We ran PBEsol on stannite Cu<sub>2</sub>MnSnSe<sub>4</sub> (space group I-42m) ((001) biaxial strain, ε<sub>∥</sub> = +2%, ε<sub>⊥</sub> = 0) and found that its net spin moment is 0.59 μB/atom. We ran HISS+SOC on CdHg<sub>4</sub>Zn<sub>3</sub>Se<sub>8</sub> (space group R3m) and found that its calculated band gap is 0.74 eV. When K<sub>2</sub>PbSTe (space group P2<sub>1</sub>/m) (sheared by +2.4% between the [100] and [010] axes) is calculated with r²SCAN, the static dielectric constant κ is 9.3. When HfV2Rh9 (space group P-3m1) (+0.8% biaxial strain in the (0001) plane) is calculated with MACE-MPA-0 (machine-learned potential) (remark: without LO-TO splitting), the highest optical phonon frequency at Γ is 228 cm-1. When Ti<sub>2</sub>Mo<sub>2</sub>S<sub>5</sub>Te<sub>3</sub> (space group P3m1) (ε_[1-100] = +1.5%, uniaxial) is calculated with r²SCAN+D3(BJ)-ATM, the electronic DOS in a window of about ±0.4 eV centered on the Fermi energy is 0.389 states/eV per atom, the energy relative to the unstrained structure is 1.247 meV/atom and the uniaxial stress (tension positive) is 1.458 GPa. We ran HSE06 on CdIn<sub>2</sub>SiO<sub>6</sub> (space group R3) ((0001) plane strained biaxially by +0.75%) and found that its calculated E<sub>g</sub>^dir is 3.187 eV. When Ca<sub>2</sub>MnO<sub>3</sub> (space group Immm) is calculated with PBEsol, the enthalpy of formation is -2.41 eV/atom. When GaAlPSb (space group Pmm2) is calculated with PET-MAD-S 1.6 (machine-learned potential), the Debye temperature from elastic constants is 331.6 K. When KAgC<sub>2</sub> (space group P4/mmm) is calculated with HSE06 (remark: without LO-TO splitting), the highest optical phonon frequency at Γ is 2052 cm-1. When it is measured, the highest zone-centre phonon is 1963 cm⁻¹ (Raman). When Ba<sub>3</sub>Sc<sub>2</sub>S<sub>6</sub> (space group I4/mmm) is calculated with r²SCAN, the static dielectric constant κ is 16.6. We ran optB88-vdW on WF5 (space group C2/c) (remark: without LO-TO splitting) and found that its highest optical phonon frequency at Γ is 708 cm-1. Measurements on WF5 (C2/m) find a highest zone-centre phonon of 751 cm⁻¹ (powder, 295 K, ATR infrared spectroscopy). We ran PBEsol on Pb2MnO3 (space group Immm) (remark: not the ground state) and found that its enthalpy of formation is -1.11 eV/atom. When alpha-MgSO<sub>4</sub> is calculated with PBEsol, the bulk modulus B is 71 GPa. As measured, it has a bulk modulus of 64.11 GPa (neutron powder diffraction to 6.4 GPa at room temperature). When tetragonal Ba2AgCuTe2F2 (space group P-4m2) (P = 3 GPa) is calculated with LDA, the calculated band gap is 1.10 eV. We ran PBEsol on K<sub>3</sub>Ta<sub>2</sub>SbO<sub>9</sub> (space group P-3m1) and found that its VRH shear modulus G is 124.7 GPa, its Young's modulus (Voigt–Reuss–Hill average) is 306.6 GPa, its elastic stiffness coefficient c<sub>11</sub> is 346.5 GPa, its elastic stiffness coefficient c<sub>12</sub> is 98.07 GPa and its elastic stiffness coefficient c<sub>13</sub> is 121.3 GPa. We ran r²SCAN on PtNi<sub>3</sub>Si<sub>2</sub> (space group P4mm) and found that its ρ<sub>ab</sub> (phonon-limited, 300 K) is 14.52 μΩ cm, its phonon-induced electrical resistivity in the c direction at 300 K is 20.09 μΩ cm, its λ is 0.161 and its average distance an electron travels between collisions at 300 K is 17.11 nm. We ran HSE12s on W<sub>2</sub>AlGaS<sub>8</sub> (space group Cm) and found that its energy of mixing ΔE<sub>mix</sub> (reference states: WAlS<sub>4</sub> and WGaS<sub>4</sub>, both in space group C2/m) is 0.211 meV/atom. We ran LDA on Sb<sub>2</sub>Se<sub>2</sub>Te (space group R3m) (ε_[0001] = +0.5%, uniaxial) and found that its calculated E<sub>g</sub>^dir is 0.322 eV. We ran r²SCAN on CSn<sub>3</sub> (space group P3m1) and found that its enthalpy of formation is 0.56 eV/atom. When Fe<sub>7</sub>Ga (space group Fm-3m) is calculated with PBEsol (remark: doubtful: the cell isn't fully relaxed), the bulk modulus B is 81 GPa. We ran MACE-MPA-0 (machine-learned potential) on CaCdSe<sub>2</sub> (space group P4/mmm) and found that its elastic stiffness coefficient c<sub>44</sub> is 21.58 GPa, its ν<sub>H</sub> is 0.278, its longitudinal sound velocity v<sub>l</sub> (polycrystalline) is 4.109 km s⁻¹, its polycrystalline shear wave velocity is 2.277 km s⁻¹ and its Debye temperature from elastic constants is 256.7 K. When SiP (space group P-3m1) ((0001) plane strained biaxially by -1%) is calculated with r²SCAN+D3(BJ), the lattice strain perpendicular to the (0001) planes is 0.859 %. We ran PET-OMat-S (machine-learned potential) on Na<sub>3</sub>CuCl<sub>4</sub> (space group I-42m) (remark: without LO-TO splitting) and found that its highest optical phonon frequency at Γ is 209 cm-1. We ran HSE06+D3(BJ) on HfTe<sub>3</sub> (space group P2<sub>1</sub>/m) and found that its volume is 26.9 Å³ per atom. We ran vdW-DF3-opt1 on SiC (space group P4<sub>2</sub>/mnm) (-3% axial strain along [100] at fixed cross-section) and found that its calculated band gap is 2.02 eV. Experimentally, unstrained SiC (hexagonal, P63mc) has a band gap of 2.86 eV (single crystal). We ran SCAN on cubic BN and found that its calculated band gap is 4.96 eV. Experiment gives it a band gap of 6.36 eV (cubic, indirect). We ran HSE06 on CdSe (space group P4<sub>2</sub>/mnm) (sheared by +3.6% between the [110] and [001] axes) and found that its mean nearest-neighbor separation is 2.632 Å, its shortest Se–X distance (X in the first shell) is 2.629 Å and its maximum first-shell bond length around selenium is 2.696 Å. We ran r²SCAN on Ca<sub>2</sub>AlNbO<sub>6</sub> (space group I4/m) and found that its volume is 11.1 Å³ per atom. We ran r²SCAN on Ti4AgAl5 (space group P4/mmm) and found that its electronic DOS in a window of about ±0.2 eV centered on the Fermi energy is 0.650 states/eV per atom. When NiSi<sub>2</sub> (space group Fm-3m) ((001) plane strained biaxially by +1%) is calculated with LDA, the volume is 12.9 Å³ per atom. In the lab, unstrained NiSi2 (Fm-3m) shows a volume of 13.17 Å³/atom (diffraction). When CdHg<sub>2</sub>ZnTe<sub>4</sub> (space group P-4m2) ((110) biaxial strain, ε<sub>∥</sub> = +2%, ε<sub>⊥</sub> = 0) is calculated with evGW0@r²SCAN, the calculated band gap is 0.55 eV. We ran LDA on TaCuGe (space group P6<sub>3</sub>/mmc) (using the ZrCuGe cell parameters) and found that its electronic DOS in a window of about ±0.2 eV centered on the Fermi energy is 0.488 states/eV per atom.